Simulation summary

Task: estimate the DFT (LDA) result for rhombohedral InScZnO$_{4}$ (No. 160) (external pressure of 8 GPa).
Answer: volume 12 Å³ per atom

When unstrained Si (Fd-3m) is measured, the volume is 20.02 Å³/atom (298 K, diffraction).
Task: estimate the DFT-PBE result for Si (C2/m) (+2.4% uniaxial strain along [100]).
Answer: volume 22 Å³ per atom

In the lab, Pd (Fm-3m) shows a volume of 14.71 Å³/atom (diffraction).
Q: What does DFT-r2SCAN give for Pd?
A: The volume is 15 Å³ per atom.

As measured, ZnSe (F-43m) has a volume of 22.76 Å³/atom (diffraction).
Q: What does SCAN give for hexagonal ZnSe (No. 181)?
A: The volume is 20 Å³ per atom.

Task: estimate the DFT-PBE result for NdFe6SnGe5 (Cmcm).
Answer: volume 15 Å³ per atom

Q: What does DFT-PBE give for monoclinic GeSiN$_{2}$O (No. 8) (uniaxial strain ε = -1.5% along [010])?
A: The volume is 13 Å³ per atom.

Task: estimate the DFT-PBE result for trigonal ScInN$_{2}$ (No. 156).
Answer: volume 15 Å³ per atom

Task: estimate the PET-MAD-S 1.6 (machine-learned potential) result for PbCdSSe (P3m1).
Answer: volume 32 Å³ per atom